[PET-OMat-S (machine-learned potential)] FeNi2Cu (space group P4/mmm, #123), on the lattice of FePd2Cu (remark: without LO-TO splitting): highest phonon wavenumber at q = 0 (without LO–TO splitting) = 189 cm-1
[DFT (r2SCAN)] CsTlY2Se4 (space group P-6m2, #187) (remark: without LO-TO splitting): highest phonon wavenumber at q = 0 (without LO–TO splitting) = 229 cm-1
[hybrid DFT (HSE06)] Ni4BC (space group P4/mmm, #123) (remark: without LO-TO splitting): highest phonon wavenumber at q = 0 (without LO–TO splitting) = 597 cm-1
[DFT (r2SCAN)] Cd2SiO4 (space group C2/m, #12) (remark: without LO-TO splitting): highest phonon wavenumber at q = 0 (without LO–TO splitting) = 790 cm-1
[DFT (PBEsol)] BaNiPF (space group P4/nmm, #129), +1.6% biaxial strain in the (001) plane (remark: without LO-TO splitting): highest phonon wavenumber at q = 0 (without LO–TO splitting) = 326 cm-1
[HISS] BaAg2SiSe4 (space group I-42m, #121), +1% biaxial strain in the (001) plane (remark: without LO-TO splitting): highest phonon wavenumber at q = 0 (without LO–TO splitting) = 430 cm-1
[DFT (PBEsol)] Al3BP3N (space group Pmm2, #25) (remark: without LO-TO splitting): highest phonon wavenumber at q = 0 (without LO–TO splitting) = 695 cm-1
[MACE-MPA-0 (machine-learned potential)] Sn4Si3C (space group P3m1, #156), +1.5% biaxial strain in the (0001) plane (remark: without LO-TO splitting): highest phonon wavenumber at q = 0 (without LO–TO splitting) = 449 cm-1
[HSE12] Ti2S (space group P6_3/mmc, #194) (remark: without LO-TO splitting): highest phonon wavenumber at q = 0 (without LO–TO splitting) = 378 cm-1
[DFT (PBEsol)] Al2NP (space group Pmc2_1, #26) (remark: without LO-TO splitting): highest phonon wavenumber at q = 0 (without LO–TO splitting) = 665 cm-1
[hybrid DFT (HSE06)] V2Cu (space group Fmmm, #69), on the lattice of V2Pd (remark: without LO-TO splitting): highest phonon wavenumber at q = 0 (without LO–TO splitting) = 298 cm-1
[DFT (PBEsol)] Lu3Zn2Ga (space group P4/mmm, #123) (remark: without LO-TO splitting): highest phonon wavenumber at q = 0 (without LO–TO splitting) = 149 cm-1
[DFT (r2SCAN)] ordered Sn0.375Si0.125Ge0.5 (space group Cm, #8), at 0.5 GPa (remark: without LO-TO splitting): highest phonon wavenumber at q = 0 (without LO–TO splitting) = 347 cm-1
[DFT (PBEsol)] Hf2MoIn (space group P4/mmm) (remark: without LO-TO splitting): highest phonon wavenumber at q = 0 (without LO–TO splitting) = 195 cm-1
[DFT (r2SCAN)] γ-FeSi2, +3.6% biaxial strain in the (001) plane (remark: without LO-TO splitting): highest phonon wavenumber at q = 0 (without LO–TO splitting) = 351 cm-1
[DFT-LDA] HgTe (space group F-43m) (remark: without LO-TO splitting): highest phonon wavenumber at q = 0 (without LO–TO splitting) = 117 cm-1; vs experimental value: HgTe (zinc blende, F-43m): highest zone-centre phonon 116 cm⁻¹ (film, 1.5 K, resonant Raman scattering)
[DFT (PBEsol)] CuAl2-type Fe2B, at 8 GPa (remark: without LO-TO splitting): highest phonon wavenumber at q = 0 (without LO–TO splitting) = 611 cm-1
[hybrid DFT (HSE06)] BaPdInGa (space group R3m, #160) (remark: without LO-TO splitting): highest phonon wavenumber at q = 0 (without LO–TO splitting) = 165 cm-1
[DFT (r2SCAN)] Ag2CdSiTe4 (space group I-42m) (remark: without LO-TO splitting): highest phonon wavenumber at q = 0 (without LO–TO splitting) = 346 cm-1
[DFT (r2SCAN)] SrHg3Ga (space group I4mm, #107), -1.5% uniaxial strain along [100] (remark: without LO-TO splitting): highest phonon wavenumber at q = 0 (without LO–TO splitting) = 174 cm-1
[DFT (r2SCAN)] MgCN2 (space group R-3m, #166), +1.5% shear strain between [11-20] and [1-100] (remark: without LO-TO splitting): highest phonon wavenumber at q = 0 (without LO–TO splitting) = 2142 cm-1
[rVV10] AgInP2Se5S (space group P1, #1) (remark: without LO-TO splitting): highest phonon wavenumber at q = 0 (without LO–TO splitting) = 499 cm-1
[MACE-MPA-0 (machine-learned potential)] Ca2SnSb2 (space group Immm, #71) (remark: without LO-TO splitting): highest phonon wavenumber at q = 0 (without LO–TO splitting) = 160 cm-1
[DFT (PBEsol)] LaRh2Zn2B (space group P4/mmm) (remark: without LO-TO splitting): highest phonon wavenumber at q = 0 (without LO–TO splitting) = 576 cm-1
[DFT (r2SCAN)] Ti2WIn (space group P4/mmm), +2% uniaxial strain along [110] (remark: without LO-TO splitting): highest phonon wavenumber at q = 0 (without LO–TO splitting) = 293 cm-1
[DFT (r2SCAN)] ZrSi2C3 (space group P3m1, #156) (remark: without LO-TO splitting): highest phonon wavenumber at q = 0 (without LO–TO splitting) = 906 cm-1
[DFT (PBEsol)] Rb4Li2BiSb (space group Amm2), +1.5% uniaxial strain along [001] (remark: without LO-TO splitting): highest phonon wavenumber at q = 0 (without LO–TO splitting) = 416 cm-1
[Stillinger-Weber (force field)] Hg3ZnSe2Te2 (space group Pmm2, #25) (remark: without LO-TO splitting): highest phonon wavenumber at q = 0 (without LO–TO splitting) = 296 cm-1
[PET-OMat-S (machine-learned potential)] Ti2Nb2CN3 (space group Imm2) (remark: without LO-TO splitting): highest phonon wavenumber at q = 0 (without LO–TO splitting) = 654 cm-1
[PET-OMat-S (machine-learned potential)] orthorhombic RuB2, +0.75% shear strain between [001] and [100] (remark: without LO-TO splitting): highest phonon wavenumber at q = 0 (without LO–TO splitting) = 801 cm-1
[DFT (r2SCAN)] MgCdZnSe3 (space group R3m, #160), on the lattice of MgCdZnS3 (remark: without LO-TO splitting): highest phonon wavenumber at q = 0 (without LO–TO splitting) = 363 cm-1
[BEEF-vdW] In4Sb3Bi (space group P-43m, #215), +3% biaxial strain in the (001) plane (remark: without LO-TO splitting): highest phonon wavenumber at q = 0 (without LO–TO splitting) = 147 cm-1